Computed values

Calculations on Heusler NbCo2Al [Fm-3m] (-0.5% uniaxial strain along [001]) with DFT-PBEsol yield a V/N of 12.8 Å^3/atom.
With DFT-HSE06, we obtain for Cs<sub>2</sub>LiRhF<sub>6</sub> [Fm-3m] (constrained to the Rb<sub>2</sub>LiRhF<sub>6</sub> lattice) a lowest photon energy hν with α ≥ 10 μm⁻¹ of 7.493 eV, an optical reflectance for 589 nm light of 5.871 %, an index of refraction at 589 nm of 1.640, an Im(ñ) at 589 nm of 0.000, an index of refraction at 193 nm of 1.866 and an Im(ñ) at 193 nm of 0.000.
With DFT-PBEsol, we obtain for TiRuFe<sub>2</sub> [P4/mmm] (remark: not the ground state) an orbital moment of the most magnetic element of 0.061 μB.
With DFT-r2SCAN, we obtain for RbKH<sub>2</sub>I<sub>4</sub> [I422] (33% unlike-species pairs, I422 ordering) a V/N of 36.5 Å^3/atom.
Calculations on MnIr2Al4 [R-3m] with DFT-HSE06 yield a single-crystal elastic constant C13 of 82.43 GPa, a single-crystal elastic constant C33 of 288.4 GPa, a single-crystal elastic constant C44 of 66.29 GPa, a largest on-site spin moment of 3.977 μB, a Poisson's ratio (Voigt–Reuss–Hill average) of 0.285 and a speed of sound (longitudinal, polycrystalline) of 5.607 km s⁻¹.
With PET-OMat-S (machine-learned potential), we obtain for LiAlS2 [R-3m] (remark: without LO-TO splitting) a highest Γ-point phonon frequency of 596 1/cm.
Calculations on Y<sub>4</sub>Hf<sub>3</sub>Si<sub>3</sub>O<sub>18</sub> [Cm] with r2SCAN+rVV10 yield a theoretical band gap of 4.41 eV.
With OFR2, we obtain for Mg3TeSe2 [Immm] (+2% biaxial strain in the (010) plane, other dimensions held) a conduction-band effective mass of 0.27 m0.
With PET-OMAD-S (machine-learned potential), we obtain for Ca<sub>2</sub>CrP<sub>3</sub> [P-1] a V/N of 19.0 Å^3/atom.
Calculations on CuSn2Sb3 [Cm] with MACE-MPA-0 (machine-learned potential) yield an incompressibility of 43 GPa.
With DFT (LDA), we obtain for ordered Mg<sub>0.5</sub>Cd<sub>0.5</sub> [R-3m] a mean density of states in a window of roughly ±0.2 eV centred on E<sub>F</sub> of 0.367 states/eV per atom, a Fermi velocity averaged over the Fermi surface of 12.39 10⁵ m/s, an energy relative to the Pmma phase of 69.68 meV/atom, an arithmetic mean of the Voigt and Reuss shear moduli of 22.88 GPa, an E<sub>VRH</sub> of 61.13 GPa and a Poisson's ratio (Voigt–Reuss–Hill average) of 0.336.
In the lab, CaTiO3 (Pnma) shows a band gap of 3.6 eV (approximate). Calculations on orthorhombic perovskite calcium titanium oxide with DFT-r2SCAN yield a theoretical band gap of 2.83 eV.
Calculations on UIr2 [Fd-3m] with DFT-r2SCAN (remark: doubtful) yield an E<sub>form</sub> of -0.67 eV per atom.
Calculations on SrTaNO<sub>2</sub> [P4mm] with DFT-PBEsol yield a conduction-band effective mass of 0.46 m0.
With r2SCAN0, we obtain for TiSeS4 [P2/m] (-1.2% biaxial strain in the (100) plane) a theoretical lowest direct bandgap of 1.727 eV and a 50th-percentile optical transition energy of 3.894 eV.
With r2SCAN+D3(BJ), we obtain for C<sub>28</sub>H<sub>10</sub>F<sub>8</sub>S<sub>4</sub> [P2<sub>1</sub>/c] (remark: doubtful) a conduction-band effective mass of 3.74 m0.
With DFT-PBEsol, we obtain for CdMg5SSe5 [P3m1] an E<sub>form</sub> of -1.13 eV per atom.
With DFT-HSE06, we obtain for Fe3Si [Fm-3m] (-4.5% uniaxial strain along [111], other dimensions held) (remark: doubtful) a total energy per atom referenced to zero strain of -30.20 meV/atom and an axial stress under uniaxial loading (tensile positive) of -11.48 GPa.
Calculations on C<sub>2</sub>N<sub>2</sub>Te<sub>3</sub> [Pnma] with rSCAN yield a theoretical lowest direct bandgap of 1.692 eV.
Calculations on SrAg<sub>6</sub>Sn<sub>2</sub> [P4/mmm] with DFT-HSE06 yield a V/N of 22.4 Å^3/atom.
When unstrained Cu2ZnSnS4 (I-4) is measured, the volume is 20.02 Å³/atom (293 K, diffraction). Calculations on stannite-type copper zinc tin sulfide (+0.75% [110] uniaxial strain) with DFT-r2SCAN yield a V/N of 19.9 Å^3/atom.
Calculations on Fe2Al3 [I4/mmm] with DFT-PBEsol (remark: without LO-TO splitting) yield a highest Γ-point phonon frequency of 402 1/cm.
With EV93, we obtain for GdCuSTe [R-3m] a hole effective mass (harmonic mean over directions) of 0.636 m0 and a largest on-site spin moment of 6.737 μB.
With HISS, we obtain for Lu<sub>2</sub>FeGaC [P4/mmm] a theoretical band gap of 0.00 eV.